DFT results

| formula | symmetry | system | functional | remark | result | experiment |
|---|---|---|---|---|---|---|
| SiGe | P3m1 | S substituting for Ge (site 3 of 6), 1 in 18 | DFT-LDA | - | unit cell dimension a 3.883 Å; cell parameter along the c axis 19.19 Å; avg. dopant–NN distance (4 neighbors) 2.406 Å; volumetric strain based on volume per atom -0.104 % | - |
| MgSnSSe | Cm, no. 8 | - | DFT (PBE) | - | unit cell dimension a 6.935 Å; lattice parameter b 4.003 Å; cell parameter along the c axis 7.059 Å; crystal density 4.556 g/cc; mean nearest-neighbour (NN) spacing 2.771 Å; average distance from Sn to its 6 nearest neighbors 2.976 Å | - |
| Ba$_{2}$CaMoO$_{6}$ | I4/m, no. 87 | - | r2SCAN meta-GGA | - | unit cell dimension a 5.918 Å; cell parameter along the c axis 8.429 Å | a = 5.901, c = 8.393 Å (tetragonal tilted double perovskite (a0a0c-), 10 K, TOF neutron powder diffraction) |
| CsBe$_{2}$BO$_{3}$F$_{2}$ | R32, no. 155 | - | DFT (PBEsol) | - | unit cell dimension a 4.466 Å; cell parameter along the c axis 21.18 Å | a = 4.439, c = 21.125 Å (single crystal) |
| NaCuSe | Cmme, no. 67 | biaxially strained by +0.8% in the (110) plane | DFT (PBE) | - | unit cell dimension a 5.754 Å; lattice parameter b 5.853 Å; cell parameter along the c axis 6.953 Å | - |
| RbNaH$_{2}$O$_{2}$ | Pm, no. 6 | P-on-O substitution (PO) (5-fold site), +1% biaxial strain in the (001) plane (indexed on the ordered cell), 1 in 12 | DFT (PBE) | - | unit cell dimension a 4.339 Å; lattice parameter b 4.171 Å; cell parameter along the c axis 6.368 Å; average nearest-neighbor distance at the doped site 1.432 Å; volumetric strain based on volume per atom 4.523 % | - |
| Ga4P2AsSb | P3m1 | - | DFT (PBE) | - | unit cell dimension a 4.047 Å; cell parameter along the c axis 13.38 Å | - |
| monoclinic AlGaO$_{3}$ | - | - | DFT (PBEsol) | - | unit cell dimension a 12.11 Å; lattice parameter b 3.000 Å; cell parameter along the c axis 5.718 Å; crystal density 4.759 g/cc; mean nearest-neighbour (NN) spacing 1.808 Å; lattice parameter β (conventional cell) 103.5 ° | - |
| α-Al2O3 | R-3c | Sn substituting for Al, 1 in 16 | DFT (PBE) | - | unit cell dimension a 4.882 Å; cell parameter along the c axis 13.22 Å; avg. dopant–NN distance (6 neighbors) 2.186 Å; volumetric strain based on volume per atom 3.913 % | - |
| Ti2GaAs3 | P-6m2 | - | DFT (PBE) | - | unit cell dimension a 3.612 Å; cell parameter along the c axis 10.39 Å | - |
| Ti$_{3}$Mo$_{5}$N$_{8}$ | Pmm2, no. 25 | H-on-N substitution (HN) (site 4 of 4), 6.25% H substitution | r2SCAN meta-GGA | - | unit cell dimension a 2.873 Å; lattice parameter b 11.16 Å; cell parameter along the c axis 4.937 Å; avg. dopant–NN distance (6 neighbors) 2.216 Å; volumetric strain based on volume per atom 0.155 % | - |
| ordered Mg$_{0.5}$Cd$_{0.5}$Cl$_{2}$ | C2/m, no. 12 | - | PBE+D3(BJ) | - | unit cell dimension a 11.87 Å; lattice parameter b 3.725 Å; cell parameter along the c axis 6.506 Å; crystal density 3.271 g/cc; mean nearest-neighbour (NN) spacing 2.539 Å; lattice parameter β (conventional cell) 100.6 ° | - |
| Ca2HfZrS6 | R3 | - | DFT (PBE) | - | unit cell dimension a 6.795 Å; cell parameter along the c axis 17.92 Å | - |
| Ti$_{2}$CN | P4/mmm, no. 123 | - | DFT (PBE) | - | unit cell dimension a 3.032 Å; cell parameter along the c axis 4.286 Å | - |
| Au$_{2}$ZnSiO$_{4}$ | P$\bar{3}$m1, no. 164 | - | DFT (PBE) | - | unit cell dimension a 2.836 Å; cell parameter along the c axis 16.60 Å | - |
| PtGa$_{4}$ | Ccce, no. 68 | - | DFT (PBEsol) | - | unit cell dimension a 5.473 Å; lattice parameter b 11.55 Å; cell parameter along the c axis 5.545 Å; crystal density 8.979 g/cc; mean nearest-neighbour (NN) spacing 2.571 Å; average distance from Pt to its 8 nearest neighbors 2.580 Å | - |
| BaCr2As2 | I4/mmm | - | DFT (PBEsol) | not the ground state | unit cell dimension a 3.961 Å; cell parameter along the c axis 13.03 Å; crystal density 6.354 g/cc; mean nearest-neighbour (NN) spacing 2.602 Å; smallest interatomic separation 2.408 Å | a = 3.95, c = 13.605 Å (ThCr2Si2 type tetragonal, 2 K, powder neutron diffraction) |
| Ti$_{6}$CN$_{5}$ | P2/m, no. 10 | - | DFT (PBEsol) | - | unit cell dimension a 5.171 Å; lattice parameter b 2.981 Å; cell parameter along the c axis 7.309 Å; lattice parameter β (conventional cell) 90.03 ° | - |
| La4MgOS6 | P63mc | - | DFT (PBE) | - | unit cell dimension a 9.551 Å; cell parameter along the c axis 6.841 Å | - |
| PbSb$_{2}$Te$_{4}$ | - | Al-on-Pb substitution (AlPb) in a sheet, 1 of 4 replaced | DFT (PBEsol) | - | unit cell dimension a 4.298 Å; geometric thickness (center to center of the outermost atoms) 11.04 Å; avg. dopant–NN distance (6 neighbors) 2.928 Å; per-atom area change ΔA/A$_{0}$ -0.351 % | - |
| MgZn$_{5}$O$_{6}$ | P3m1, no. 156 | - | DFT (PBE) | - | unit cell dimension a 3.291 Å; cell parameter along the c axis 15.83 Å | - |
| CuBiS$_{2}$ | Pnma, no. 62 | - | DFT (PBEsol) | - | unit cell dimension a 6.166 Å; lattice parameter b 3.886 Å; cell parameter along the c axis 14.21 Å; crystal density 6.569 g/cc; mean nearest-neighbour (NN) spacing 2.357 Å; smallest interatomic separation 2.267 Å | a = 6.141, b = 3.919, c = 14.524 Å (diffraction, on the paper's own axes), density 6.38 g/cm³ (emplectite, 298 K, specific gravity) |
| AgHgAsS3 | Cc | - | DFT (PBEsol) | - | unit cell dimension a 6.661 Å; lattice parameter b 11.20 Å; cell parameter along the c axis 7.620 Å; lattice parameter β (conventional cell) 115.2 ° | a = 6.643, c = 7.732 Å (X-ray diffraction, on the paper's own axes) |
| L12 FePd$_{3}$ | Pm$\bar{3}$m, no. 221 | - | DFT (PBEsol) | - | unit cell dimension a 3.832 Å; crystal density 11.07 g/cc; mean nearest-neighbour (NN) spacing 2.710 Å; smallest interatomic separation 2.710 Å | a = 3.848 Å (L1_2) |